PbV₆O₁₁ in #12 | hybrid DFT (HSE06) | max abs(m) in V atomic spheres 1.50 Bohr magnetons
Na2Co(HPO3)2 in P212121 | hybrid DFT (HSE06) | max abs(m) in Co atomic spheres 2.65 Bohr magnetons
CaFeV(P₂O₇)₂ in #1 | hybrid DFT (HSE06) | max abs(m) in Fe atomic spheres 4.09 Bohr magnetons | max abs(m) in V atomic spheres 1.54 Bohr magnetons
CoF2 in Pbcn | hybrid DFT (HSE06) | max abs(m) in Co atomic spheres 2.65 Bohr magnetons; vs lab value: CoF2 (P42/mnm): ordered moment = 2.57 μB (for Co, at a low temperature)